Simulation summary

InGaAl2N4 (I-42m), -2.4% biaxial strain in the (001) plane; PBEsol; calculated smallest direct gap 1.914 eV
CsRbNa2Ti2O6 (Amm2, orthorhombic); AM05; calculated smallest direct gap 3.559 eV
Ge2TeSe4S2 (C2, monoclinic); HSE06 (remark: doubtful); calculated smallest direct gap 1.176 eV
NaCdIrH6 (F-43m); HISS+SOC; calculated smallest direct gap 5.478 eV
1T-SnS2, -3% uniaxial strain along [1-100], other dimensions held; DD-PBE0; calculated smallest direct gap 2.714 eV; vs observed: unstrained SnS2 (CdI2 type (C6), P-3m1): smallest direct gap 2.88 eV (direct transition, optical absorption)
Al2Se5 (I4/m, tetragonal), -0.5% biaxial strain in the (001) plane; TASK; calculated smallest direct gap 2.501 eV
Cs2RbTlCl4 (I4/mmm, tetragonal), +2% uniaxial strain along [001], other dimensions held; r²SCAN0; calculated smallest direct gap 5.981 eV; energy relative to the unstrained cell 1.388 meV/atom; uniaxial stress, positive in tension 0.661 GPa
CdMgS2 (R3m); HSE06; calculated smallest direct gap 2.784 eV
CdGeAsSb (Cc, monoclinic), -1% biaxial strain in the (100) plane; HSE06; calculated smallest direct gap 0.398 eV
H2InCl5 (P1, triclinic); evGW0@r²SCAN; calculated smallest direct gap 6.937 eV
wurtzite ZnTe (P6_3mc, hexagonal), +3% uniaxial strain along [0001]; PBEsol; calculated smallest direct gap 1.067 eV; vs observed: ZnTe (P63mc): band gap 2.3 eV (nanostructure, micro-photoluminescence of single nanowires at room temperature)
CsRbMg3SiAs4 (P2, monoclinic); DD-RSH-CAM; calculated smallest direct gap 2.229 eV
NaBiHf2O6 (Imm2, orthorhombic), +1% uniaxial strain along [001]; evGW0@PBEsol; calculated smallest direct gap 4.768 eV
Ba3Mg2Cu2As4 (P-3m1, trigonal); HSE06; calculated smallest direct gap 1.218 eV
Al3B2As5 (R3m, rhombohedral), +2.4% biaxial strain in the (10-10) plane, other dimensions held; PBEsol; calculated smallest direct gap 0.344 eV
Al5As4Sb (Imm2); PBEsol+D3(BJ); calculated smallest direct gap 0.836 eV
CoSb2-type IrN2; mBJ; calculated smallest direct gap 1.279 eV
Pb2SnS2Te (P-3m1, trigonal); PBEsol (remark: doubtful: the gap is so narrow that the bands may be crossed or inverted); calculated smallest direct gap 0.139 eV
GaS (C2/m); HSE06+D3(BJ); calculated smallest direct gap 2.679 eV; vs observed: GaS (P63/mmc): smallest direct gap 3.05 eV
ordered Cd0.25Zn0.75Te (P-43m, cubic); TPSSh; calculated smallest direct gap 1.791 eV
InGa3P4 (Pm); HSE06; calculated smallest direct gap 1.814 eV
ordered CdS0.5Se0.5 (P-4m2, tetragonal), +1.5% biaxial strain in the (110) plane; GW (G₀W₀@HSE06); calculated smallest direct gap 1.909 eV
MgTlBiCl6 (P312, trigonal), +2.4% biaxial strain in the (11-20) plane, other dimensions held; RS-DDH; calculated smallest direct gap 5.654 eV
Ba2MgSb2 (Cmc2_1, orthorhombic), on the lattice of Ba2MgBi2; DD-r²SCANH; calculated smallest direct gap 1.806 eV
AlO (Immm, orthorhombic); MS-PBEl; calculated smallest direct gap 2.692 eV
CsAuCdTe2 (Cmme, orthorhombic); sX-LDA; calculated smallest direct gap 2.433 eV
NaCl-type NaBr; LDA; calculated smallest direct gap 4.064 eV; vs observed: band gap 7.4 eV
Mg3Zn2Se2Te3 (R3m, rhombohedral); HSE06; calculated smallest direct gap 1.824 eV; hole mass (harmonic mean over directions) 0.362 m_e
SrHfO3 (Cmcm, orthorhombic), +3% biaxial strain in the (010) plane; r2SCAN; calculated smallest direct gap 4.282 eV; vs observed: SrHfO3 (Pnma): band gap 6.1 eV (film, spectroscopic ellipsometry)
CsSnO6I (P312, trigonal); HSE06; calculated smallest direct gap 4.408 eV
Ga4AlP2As3 (R3m, rhombohedral); PBEsol; calculated smallest direct gap 0.981 eV
SiGe4 (R3m); OFR2; calculated smallest direct gap 0.571 eV; vs observed: Si0.2Ge0.8 (hexagonal (lonsdaleite, 2H) random alloy, P63/mmc): band gap 0.57 eV (nanostructure, 4 K, photoluminescence)